DFT results

Experiment gives Se (P21/c) a volume of 30.13 Å³/atom (diffraction). With PBE+D4, we obtain for Se in Pbam an average volume per atom of 22.1 A^3/atom. With DFT-PBEsol, we obtain for CoGe in #166 an average volume per atom of 12.3 A^3/atom. As measured, GdN (Fm-3m) has a volume of 15.62 Å³/atom (diffraction). With DFT-PBEsol, we obtain for GdN in Fm-3m an average volume per atom of 14.9 A^3/atom. Calculations on InCo6Eu12 in #204 with PBE+U yield an average volume per atom of 30.6 A^3/atom. Experiment gives NbN (Fm-3m) a volume of 10.52 Å³/atom (diffraction). Calculations on NbN in #109 with DFT (r2SCAN) yield an average volume per atom of 10.9 A^3/atom. Calculations on PbPSe3 in #14 with PET-OMat-S (machine-learned potential) yield an average volume per atom of 27.5 A^3/atom. With DFT-PBE, we obtain for Cd4SeTe3 in #156 (+1% (0001) biaxial strain) an average volume per atom of 35.6 A^3/atom. With DFT-PBEsol, we obtain for SrYCo4C4 in F222 (-2% biaxial strain in the (001) plane) an average volume per atom of 11.0 A^3/atom. Calculations on AlGaIn6N8 in #6 (9 GPa) with PET-MAD-S 1.6 (machine-learned potential) yield an average volume per atom of 13.6 A^3/atom. With MACE-MPA-0 (machine-learned potential), we obtain for YBiO4 in I41/amd an average volume per atom of 16.2 A^3/atom. Calculations on ZnCu2O4 in #88 with DFT-PBEsol yield an average volume per atom of 10.2 A^3/atom. With rev-vdW-DF2, we obtain for MoReS4 in P-6m2 an average volume per atom of 17.6 A^3/atom.